Simulation summary

Compound	Space group	Case	Theory	Result	measured
tetragonal tungstic oxide	P4/ncc	[100] axis strained uniaxially by +3.6%	HSE06	computed lowest direct band-gap energy E_dir 1.598 eV	unstrained WO3 (P21/c): smallest direct gap 3.5 eV (direct optical gap, photoelectrochemical)
hexagonal Y8Fe	P-62m	-	PBEsol	net magnetic moment μ 0.13 μB/atom	-
MgGeAs2	I-42d	+2.4% biaxial strain in the (100) plane, other dimensions held	PBEsol	computed E_g 0.44 eV	-
trigonal thulium oxide selenide (Tm2O2Se)	P-3m1	-	PBEsol	a-axis length 3.736 Å; unit-cell edge length c 6.784 Å; mass per unit volume 9.089 g cm⁻³; average nearest-neighbor distance ⟨d_NN⟩ 2.366 Å	a = 3.774 Å (single crystal, 100 K, single-crystal X-ray diffraction)